{"compound": "CaAl2C2", "space_group": "P-3m1", "system": "-3.6% biaxial strain in the (0001) plane", "method": "mBEEF", "calculated minimum direct energy gap [eV]": 2.317}
{"compound": "KNa2Ag3SbP", "space_group": "R3m", "method": "GGA-PBEsol", "GH [GPa]": 16.35, "VRH Young's modulus [GPa]": 41.75, "elastic constant C11 [GPa]": 56.13, "elastic constant C12 [GPa]": 20.56, "elastic constant C13 [GPa]": 19.47}
{"compound": "Ag1 Pd4 Y1", "space_group": "F-43m, no. 216", "method": "PET-OMat-S (machine-learned potential)", "compression modulus [GPa]": 122}
{"compound": "AgInTe2", "space_group": "I-42d", "system": "-1.6% biaxial strain in the (100) plane", "method": "GGA-PBEsol", "wavenumber of the lowest-lying optical phonon at the Brillouin zone centre (negative if imaginary) [1/cm]": 28.37}
{"compound": "Bi1 Lu1 O3", "space_group": "R-3, no. 148", "system": "at the lattice parameters of LaBiO3", "method": "GGA-PBEsol", "calculated minimum direct energy gap [eV]": 2.894}
{"compound": "Cu2 S4 Si1 Zn1", "space_group": "Pmn21, no. 31", "system": "+1.5% uniaxial deformation along [001]", "method": "r²SCAN", "remark": "without LO-TO splitting", "top zone-centre optical mode [1/cm]": 514}
{"compound": "Ag1 Au2 Mg2 Ti2 Zn1", "space_group": "P-4m2, no. 115", "method": "HSE", "DOS near EF (about ±0.2 eV) [states/eV per atom]": 0.303}
{"compound": "In1 O8 Rb1 W2", "space_group": "P-3m1, no. 164", "measured": "volume 18.70 Å³/atom (diffraction)", "method": "r²SCAN", "average volume per atom [Å³ per atom]": 19}
{"compound": "B1 Pt1", "space_group": "P4/nmm, no. 129", "method": "HSEsol", "calculated band gap Eg [eV]": 0.0}
{"compound": "A15 V3Co", "method": "GGA-PBEsol", "resistivity ρ at 300 K [μΩ·cm]": 26}
{"compound": "ordered K0.5Na1.5PtH2", "space_group": "P-4m2, no. 115", "method": "DD-r2SCANH", "calculated minimum direct energy gap [eV]": 2.925}
{"compound": "Al1 Cu4 Mg1", "space_group": "F-43m, no. 216", "system": "at the lattice parameters of MgCu4In", "method": "HSE", "calculated band gap Eg [eV]": 0.0}
{"compound": "Ga1 Ge2 P1", "space_group": "I-42d, no. 122", "method": "r2SCAN+SOC", "remark": "doubtful: it includes the strain energy of another functional's geometry", "heat of formation [eV/atom]": -0.1}
{"compound": "Al2 V1 W3", "space_group": "P4/mmm, no. 123", "method": "r²SCAN", "DOS near EF (about ±0.2 eV) [states/eV per atom]": 0.671}
{"compound": "rock-salt CaO", "system": "shear strain of +1.5% between the [110] and [001] directions", "measured": "unstrained CaO (Fm-3m): highest zone-centre phonon 311 cm⁻¹", "method": "GGA-PBEsol", "remark": "without LO-TO splitting", "top zone-centre optical mode [1/cm]": 275}
{"compound": "Al4 Ga2 Y1 Zn1", "space_group": "P4/mmm, no. 123", "method": "LDA", "average volume per atom [Å³ per atom]": 18}